Formula & Symmetry & System & Functional & Result & observed \\
\hline
LiVPtZn & F$\bar{4}$3m & - & r2SCAN+rVV10 & formation energy from the elements -0.41 eV per atom & - \\
CaSO$_4$ & I4$_1$/a & - & GW (G0W0 from PBE) & computed bandgap 9.17 eV & - \\
cubic perovskite BaZrO$_3$ & - & - & GGA-PBEsol & atomic volume 14.6 A^3/atom & volume = 14.73 Å³/atom (diffraction) \\
PtTeSe & P$\bar{3}$m1 & - & HSE06+D3(BJ) & atomic volume 21.0 A^3/atom & - \\
CH$_3$N$_3$O$_2$Se & P$\bar{1}$ & under an applied pressure of 4 GPa & HSE06+D3(BJ) & computed direct gap E$_g$,dir 5.007 eV & - \\
3C-Ag & - & - & r²SCAN & elastic modulus C$_{44}$ 45.68 GPa; Poisson's ratio (Voigt–Reuss–Hill average) 0.370; polycrystalline P-wave velocity 3.740 km s⁻¹; polycrystalline shear wave velocity 1.701 km s⁻¹; θ$_D$^el 220.7 K & C44 = 45.4 GPa (fcc, single crystal, 298 K, adiabatic), Poisson's ratio = 0.37 (fcc, annealed), longitudinal speed of sound = 3600 m/s (typical value), transverse speed of sound = 1660 m/s, or 1.66 km/s, Debye temperature = 214 K (from elastic constants) \\
YFeGa & P4/nmm & (110)-plane biaxial strain: +2% & rMS-RPBEl & near-Fermi-level density of states (DOS, window half-width ≈ 0.2 eV) 0.606 states/eV per atom; E$_{strain}$ 8.168 meV/atom; average of the two in-plane principal stresses (tension taken as positive) 3.475 GPa & - \\
WTi$_2$S$_6$ & P$\bar{6}$m2 & with the lattice vectors of WMo$_2$S$_6$ & LDA & computed bandgap 0.00 eV & - \\